formula, space group, system, functional, result, lab value
Al2Au3CuGa2Te8, "P2, No. 3", -, HSE06 hybrid DFT, calculated energy band gap 1.68 eV, -
CsCuS2, Cmcm, -, HSE06 hybrid DFT, calculated energy band gap 1.74 eV, -
beta-In2Se3, "R-3m, No. 166", -, r2SCAN+rVV10, calculated minimum direct band gap 0.76 eV, "smallest direct gap = 1.16 eV (β, in the basal plane, 300 K, optical absorption)"
3R-NbS2, -, -, "r2SCAN, from the Fermi surface", mean intraband plasma frequency at the r2SCAN level 2.87 eV, -
Eu2FeH6, "Fm-3m, No. 225", -, HSE06 hybrid DFT, calculated energy band gap 2.17 eV, -
B12FeRu5, "Pmm2, No. 25", -, r2SCAN meta-GGA, magnetic moment per atom 0.00 μB per atom, -
Al2B3, "R-3m, No. 166", -, r2SCAN meta-GGA, mean atomic volume 9.3 A^3/atom, -
Co2MgS4 (311), "Fd-3m, No. 227", nonmagnetic calculation, r2SCAN meta-GGA, surface energy σ 0.95 J/m², -
F3Ga, "R-3c, No. 167", -, r2SCAN meta-GGA, mean atomic volume 11.5 A^3/atom, "volume = 11.77 Å³/atom (293 K, diffraction)"
PbSn2PoTe2, I4/mmm, -, HSE06 with spin-orbit coupling, HSE06 band-gap energy (SOC included) 0.10 eV; HSE06 spin-splitting energy ΔE at the VBM 0.000 meV; coefficient of the k-linear term in the valence-band-edge spin splitting calculated with HSE06 0.00 eV Å; relative weight of the Rashba component in the HSE06 valence-band-edge spin texture 0.00 %; CBM spin splitting (HSE06) 0.000 meV; linear spin-splitting coefficient at the conduction band minimum (HSE06) 0.00 eV Å, -
GeSiTe2, "R3m, No. 160", -, r2SCAN+rVV10, crystallographic density Dx 5.68 g/cm³; E_coh 3.37 eV per atom, -
O6Ta2Zn, "Pbcn, No. 60", -, Boltzmann equation in the hybrid HSE06, "coherence fraction κC/κL at room temperature (HSE06, BTE) 20.05 %; max/min LTC anisotropy at room temperature (DFT-HSE06 + BTE) 1.65; κL along the lowest-κ direction at room temperature (HSE06, BTE) 2.36 W m⁻¹ K⁻¹; HSE06-BTE average phonon linewidth normalized by frequency at room temperature 2.94 %; κl,avg (HSE06, T = 300 K) 3.1 W m⁻¹ K⁻¹", -
Ag3S2Se2Ta, "Pmn21, No. 31", -, r2SCAN+rVV10, magnetic moment per atom 0.00 μB per atom, -
LaMoO6SrTc, "P21, No. 4", -, r2SCAN+U, B0 177 GPa, -
hexagonal diamond Si, P63/mmc, -, "r2SCAN, quasi-harmonic to first order", "direction-averaged linear expansion coefficient αL(300 K) computed with the r2SCAN functional 2.8 ×10⁻⁶ K⁻¹; mean αL (r²SCAN, 300–1000 K) 3.8 ×10⁻⁶ K⁻¹; r2SCAN-calculated mean Grüneisen constant at room temperature 0.48; (∂P/∂T)_V at room temperature (r2SCAN) 0.79 MPa/K", "Si (Fd-3m): linear thermal expansion coefficient = 2.616 10⁻⁶/K (300 K, handbook value), Grüneisen parameter = 0.44 (single crystal, 300 K)"
AuSTl, "Cmcm, No. 63", -, r2SCAN meta-GGA, formation energy -0.31 eV per atom, -